Calculated properties

We ran TPSS on α-cristobalite SiO2 in P41212 (+3% uniaxial strain along [001], other dimensions held) and found that its computed band gap is 6.02 eV. Measurements on SiO2 (P3221) find an optical gap of 8.5 eV (the onset of absorption, not the exciton's peak, at 80 K, by optical absorption, on a single crystal). When CsNdS2 in R-3m is calculated with r2SCAN0, the computed band gap is 3.83 eV. We ran DFT (PBEsol) on ordered Ga$_{0.4}$Al$_{0.6}$N in I4/mmm, #139 and found that its computed band gap is 1.94 eV. In the lab, Ga0.4Al0.6N (alloy, wurtzite, P63mc) shows a band gap of 4.72 eV (film, 295 K, optical transmission). When Sn$_2$Si$_7$C in R3m, #160 ((0001) biaxial strain, ε = +0.75%) is calculated with HSE06 hybrid DFT, the computed band gap is 0.00 eV. When BaRuP in P4/nmm, #129 (lattice fixed to that of SrRuP) is calculated with HISS, the computed band gap is 0.00 eV. We ran DFT (PBEsol) on ZrAgSn in I4mm, #107 (lattice fixed to that of ZrAgAl) and found that its computed band gap is 0.00 eV. We ran B3LYP on MgTiIrAl in F-43m and found that its computed band gap is 2.02 eV. When ScGaAl$_2$O$_6$ in R3m, #160 is calculated with GW (G0W0@r2SCAN), the computed band gap is 5.49 eV. We ran TPSS on BaMg$_2$P$_2$ in I4/mmm, #139 and found that its computed band gap is 0.70 eV. We ran PBEsol+D3(BJ) on K$_4$CaSnSe$_2$Te$_2$ in Pm, #6 (lattice fixed to that of K$_4$SnPbSe$_2$Te$_2$) and found that its computed band gap is 1.21 eV. We ran HSE06 hybrid DFT on Pt$_2$CuAl in P4/mbm, #127 (lattice fixed to that of Pt$_2$PdAl) and found that its computed band gap is 0.00 eV. When niobium iron antimonide (NbFeSb) in F$\bar{4}$3m, #216 ((001) biaxial strain, ε = -1%) is calculated with DFT (PBEsol), the computed band gap is 0.49 eV. Experiment gives unstrained NbFeSb (F-43m) a band gap of 0.51 eV (at an unstated temperature, from high-temperature transport measurements). We ran rVV10 on Y$_3$TaO$_7$ in Cmcm, #63 and found that its computed band gap is 3.63 eV. When ScAu$_5$ in P$\bar{6}$2m, #189 is calculated with HISS, the computed band gap is 0.00 eV. When ordered Mg$_{0.4}$Zn$_{0.6}$S in R3m, #160 ([1$\bar{1}$00]–[11$\bar{2}$0] shear strain: +2.25%) is calculated with r2SCAN+D3(BJ), the computed band gap is 2.96 eV. When orthorhombic barium silicide ((010) biaxial strain, ε = -1.6%) is calculated with HSE06 hybrid DFT, the computed band gap is 1.31 eV. Measurements on unstrained BaSi2 (Pnma) find a band gap of 1.24 eV (diffuse reflectance). When ordered Ge$_{0.5}$Si$_{0.5}$O$_2$ in Cmmm, #65 ((001) biaxial strain, ε = +1%) is calculated with HSE06 hybrid DFT, the computed band gap is 5.11 eV. When Sr4MgO5 in I4/mmm is calculated with DFT (PBEsol), the computed band gap is 3.13 eV. When IrSbP in P21/c (-3% biaxial strain in the (001) plane) is calculated with DFT-LDA, the computed band gap is 0.79 eV. We ran HSE06 hybrid DFT on PdFeOTe in P4/nmm, #129 (remark: doubtful: it relaxed to a cell whose proportions differ from the given one's by over 8%) and found that its computed band gap is 0.00 eV. When TaGaSeCl$_4$ in C2, #5 (-3% [100] uniaxial strain, lateral dimensions fixed) is calculated with r2SCAN+rVV10, the computed band gap is 1.82 eV. We ran HSE06 hybrid DFT on In$_2$Ga$_2$BNP$_4$ in Cm, #8 and found that its computed band gap is 0.73 eV. When RbCdIrI3BrCl2 in P1 is calculated with HSE06 hybrid DFT, the computed band gap is 3.00 eV. We ran HSE06 hybrid DFT on AgCuGa$_2$ in I4/mmm, #139 and found that its computed band gap is 0.00 eV. When TlInCd2F4Cl2 in I4mm (at 1 GPa) is calculated with HSE06 hybrid DFT, the computed band gap is 2.47 eV. When WC-type hafnium monosulfide ((11$\bar{2}$0) biaxial strain, ε = +2.4%) is calculated with DFT (PBEsol), the computed band gap is 0.00 eV. We ran r2SCAN+rVV10 on ordered Cd$_{0.6}$Zn$_{0.4}$S$_{0.8}$Te$_{0.2}$ in R3m, #160 and found that its computed band gap is 0.67 eV. We ran HISS on Cs$_2$SeCl$_4$Br$_2$ in I4/mmm, #139 and found that its computed band gap is 3.29 eV. When TaTiRu6 in P4/mmm is calculated with HISS+SOC, the computed band gap is 0.00 eV. We ran HSE06 hybrid DFT on LaPdSn in P-6m2 and found that its computed band gap is 0.00 eV. When calcium disulphide (CaS$_2$) in I4/mcm, #140 (lattice fixed to that of BaS$_2$) is calculated with AK13, the computed band gap is 2.36 eV. We ran r2SCAN meta-GGA on ordered HfTe$_{0.5}$Se$_{0.5}$ in Pc, #7 and found that its computed band gap is 0.00 eV.